Calculated properties

Task: estimate the PET-OMAD-S (machine-learned potential) result for AgCu2Sn (Pm) (+1.2% strain applied along the [001] axis).
Answer: strain energy 0.412 meV atom⁻¹ and uniaxial tensile stress (negative in compression) 0.670 GPa

Q: What does DFT (LDA) give for SrO2 (I4/mmm) (under 4 GPa pressure)?
A: The computed band gap is 2.5 eV.

Task: estimate the PBE+D3 result for LiAlI4 (P-4m2) (remark: doubtful: it relaxed to a cell whose proportions differ from the given one's by over 8%; without LO-TO splitting).
Answer: top zone-centre optical mode 295 cm^-1

Task: estimate the DFT-PBEsol result for Bi3SbSe3Te3 (Cm).
Answer: volume per atom 30 Å3/atom

Task: estimate the r2SCAN+D3(BJ) result for zinc-blende GaN (F-43m).
Answer: electron effective mass 0.17 m₀
In the lab, GaN (F-43m) shows an electron mass of 0.15 m_e (zincblende).

Task: estimate the PBEsol+D3(BJ) result for CdHgZn2S4 (P3m1) (+2% isotropic strain within the (0001) plane).
Answer: computed band gap 0.9 eV

Q: What does optB86b-vdW give for LiCuS2 (Pnnm)?
A: The computed smallest direct gap is 0.840 eV.

Q: What does DFT-PBE give for RhZr (Pm-3m) (on the lattice of CuZr)?
A: The near-Fermi-level density of states (DOS, window half-width ≈ 0.2 eV) is 0.945 states/eV per atom and the mean carrier speed at the Fermi energy is 5.516 10⁵ m/s.

Q: What does DFT-PBEsol give for Co3Se4 (C2/m)?
A: The volume per atom is 15 Å3/atom.
Measurements on Co3Se4 (C2/m) find a volume of 16.40 Å³/atom (diffraction).

Task: estimate the DFT-PBE result for O3-NaScO2 (R-3m).
Answer: volume per atom 12 Å3/atom
In experiments on it, the volume is 11.77 Å³/atom (diffraction).

Q: What does hybrid DFT (HSE06) give for a two-dimensional structure of W3S4Se2 (remark: doubtful)?
A: The E_vac − E_VBM is 5.6 eV.

Task: estimate the PBE+D3(BJ) result for Sn2Cu (Fm-3m) (remark: doubtful).
Answer: near-Fermi-level density of states (DOS, window half-width ≈ 0.2 eV) 0.464 states/eV per atom and mean carrier speed at the Fermi energy 11.27 10⁵ m/s

Q: What does DFT-PBEsol give for a sheet of PtSSe (remark: doubtful)?
A: The electron affinity χ is 4.1 eV.

Task: estimate the HSE03 result for spinel ZnGa2O4.
Answer: computed band gap 4.1 eV

Q: What does DFT-PBEsol give for a two-dimensional structure of CaH2O2 (strained +3% along both in-plane axes)?
A: The E_vac − E_VBM is 4.7 eV.

Task: estimate the DFT-PBEsol result for Sr2PtTeO6 (I4/m) (remark: doubtful: the gap is so narrow that the bands may be inverted).
Answer: electron effective mass 0.25 m₀

Task: estimate the vdW-DF result for ReSTe (P63mc).
Answer: bulk modulus B 22 GPa

Task: estimate the rigid-ion Morse (force field) result for Ba2ZrSnO6 (P4/mmm).
Answer: elastic modulus C44 89.40 GPa

Task: estimate the DFT (r2SCAN) result for GaScAl2O6 (Pmma) (67% unlike-species pairs, Pmma ordering).
Answer: relative energy E_rel (reference: Imm2 ordering) 14.77 meV atom⁻¹

Q: What does PBE+D3(BJ) give for LuTe (P63/mmc)?
A: The volume per atom is 27 Å3/atom.
Experimentally, LuTe (Fm-3m) has a volume of 26.48 Å³/atom (diffraction).

Task: estimate the DFT-PBEsol result for Sn6SSe3Te2 (Cm) (fixed Ge6SSe3Te2 cell).
Answer: G_Hill 31.13 GPa, modulus of elasticity (Hill average) 84.70 GPa, Poisson's ratio (Voigt–Reuss–Hill average) 0.360, isotropic aggregate V_P 4.379 km/s, shear sound speed (polycrystalline) 2.046 km/s and Debye characteristic temperature from elastic data 241.1 K

Q: What does DFT-PBEsol give for ilmenite-type ZnTiO3 (R-3)?
A: The lowest ω_opt(Γ) (< 0 if imaginary) is 138.4 cm^-1, the average high-frequency dielectric constant is 5.900, the mean long-wavelength refractive index is 2.429 and the birefringence n_∥ − n_⊥ relative to the optic axis is -0.240.

Task: estimate the rev-vdW-DF2 result for Pb2InNbO6 (Pmm2).
Answer: heat of formation -2.0 eV per atom

Task: estimate the DFT-PBEsol result for Ga4PAs3 (Amm2) (+1.5% isotropic strain within the (001) plane).
Answer: computed band gap 0.5 eV
In experiments on Ga4PAs3 (alloy, F-43m), the band gap is 1.72 eV (film, photoluminescence).